How well do first-principles methods describe C12H26Cl4N2O2Pt (P-1)?

Volume. Measurements give 10.80 Å³/atom (293 K, diffraction). Calculations give 10.18 Å³/atom with r2SCAN+rVV10.